crystal  symmetry  system  theory  remark  result  expt.
(010) MgZn₃O₄ surface  Cm, No. 8  film thickness 4.9 Å  PBE+D3  -  ionization potential (IP) 5.79 eV  -
Na2TaNbO6  R-3  (11-20) surface, 11.0 Å film  PBEsol  -  ionization potential (IP) 6.53 eV  -
(112̄0) Ca₂NI surface  R3̄m, No. 166  film thickness 5.6 Å  HSE06@PBE  -  electron affinity χ 2.26 eV  -
AsP  C2, No. 5  freestanding sheet, 3-layer-thick film  PBE+D3(BJ)  -  ionization potential (IP) 4.32 eV  -
CaPt₅  P6/mmm, No. 191  -  PET-OMAD-S (machine-learned potential)  -  formation enthalpy -0.49 eV per atom  -
(010) Th₂SiGe surface  Pmc2₁, No. 26  film thickness 11.7 Å  r2SCAN  -  work function Φ 3.31 eV  -
CuAg₄Al  Pm, No. 6  -  PET-MAD-S 1.6 (machine-learned potential)  -  GH 24.07 GPa; polycrystalline Young's modulus (Hill) 66.54 GPa; Γ-point frequency of the computational cell's topmost phonon branch 241.3 cm^-1  -
Zr₂GeSiO₈  I4̄, No. 82  Bi(Zr) (site 1 of 2), sublattice concentration 1/4  PBE  doubtful  total spin magnetic moment of the cell 0.417 Bohr magnetons; maximum site-projected spin moment 0.076 Bohr magnetons  -
GaAl₂P₂As  Imm2, No. 44  -  PBE  -  formation enthalpy -0.52 eV per atom  -
CdZn₂O₃  P3m1, No. 156  neutral Vac(Zn) (site 3 of 4), calculated in a cell of 48 atoms  PBE+rVV10L  doubtful: the moment doesn't fit the electron count, so bands are partly filled on this k-mesh  total spin magnetic moment of the cell 1.686 Bohr magnetons; maximum site-projected spin moment 0.263 Bohr magnetons  -
(010) Ga₂AlSb₃ surface  Imm2, No. 44  film thickness 19.5 Å  PBEsol  -  electron affinity χ 4.14 eV  -
YSc2InN4  R-3m  -  PBEsol  -  incompressibility 192 GPa  -
stishovite (SiO₂)  P4₂/mnm, No. 136  (100) slab, film thickness 16.9 Å  PBE  -  electron affinity χ 3.96 eV  SiO2 (amorphous): electron affinity 0.9 eV (300 K, approximate)
W₂Mo₂Se₃STe₄  -  freestanding sheet  revPBE  doubtful  ionization potential (IP) 5.37 eV  -
MgO  Fm-3m  -  r2SCAN  -  computed band gap Eg 5.56 eV  band gap 7.67 eV (ground-state structure, not zinc-blende)
(110) chalcopyrite AgGaSe₂ surface  -  film thickness 4.3 Å  PBE  -  ionization potential (IP) 6.00 eV  -
MnNi3O4  P2/m  Al substituting for Mn, 1 in 4  r2SCAN  doubtful  density of states N(E) averaged over approximately EF ± 0.4 eV 0.183 states/eV per atom; electron spin polarization in an energy window around EF -17.91 %  -
(100) Ni₂TlS₂ surface  I4/mmm, No. 139  film thickness 7.4 Å  PBEsol  -  average nearest-neighbor distance 2.359 Å; distance between the top and bottom atomic planes of the slab 5.982 Å; minimum nearest-neighbour distance 2.084 Å  -
Hf₂TiCN₂  P3m1, No. 156  P(C), sublattice concentration 1/4  PBEsol  -  ΔE_sub 1.21 eV  -
NiCuSe2S2  P2/m  -  PBE  doubtful: it includes the strain energy of another functional's geometry  formation enthalpy -0.08 eV per atom  -
(010) CoCuAl₂ surface  Cmmm, No. 65  film thickness 5.6 Å  r2SCAN  doubtful: it includes the strain energy of another functional's geometry  surface energy σ 2.09 J/m²  -
PdSeS  Pca21  (010) surface, 17.1 Å film  PET-MAD-S 1.6 (machine-learned potential)  -  surface energy σ 0.66 J/m²  -
GeSi₄C  Cm, No. 8  -  PBE  -  density of states N(E) averaged over approximately EF ± 0.2 eV 0.068 states/eV per atom  -
MgGeN₂  P3m1, No. 156  -  GLLB-SC  -  computed band gap Eg 1.01 eV  MgGeN2 (Pna21): band gap 4.28 eV (film, optical transmittance)
Ag2F  P-3m1  (11-20) surface, 5.8 Å film  PBE+D4  -  surface energy σ 0.96 J/m²  -
WSSe  R3m  sheet, 1 layer  PBE+D3(BJ)  doubtful  ionization potential (IP) 5.02 eV  -
(100) TiNiGe₂ surface  Pmn2₁, No. 31  film thickness 3.9 Å  optB88-vdW  -  density of states N(E) averaged over approximately EF ± 0.2 eV 0.586 states/eV per atom  -
Al₃In  Pm3̄m, No. 221  -  rSCAN  -  computed band gap Eg 0.00 eV  -
TaNbN₂  P6̄m2, No. 187  neutral Vac(Ta), supercell size: 32 atoms, reference: pure elements  PBEsol  doubtful: it includes the strain energy of another functional's geometry  ΔEf 4.29 eV  -
NaLi₂TlTe₃  P4/mmm, No. 123  -  PBE  -  incompressibility 25 GPa  -
(112̄0) CoAg surface  R3̄m, No. 166  film thickness 5.4 Å  PBE  -  average nearest-neighbor distance 2.464 Å; distance between the top and bottom atomic planes of the slab 4.329 Å; minimum nearest-neighbour distance 2.282 Å  -
clinoenstatite-type MgGeO₃  -  -  HSEsol  -  computed band gap Eg 4.20 eV  MgGeO3 (Pbca): optical gap 5.68 eV (polycrystal, 295 K, diffuse reflectance)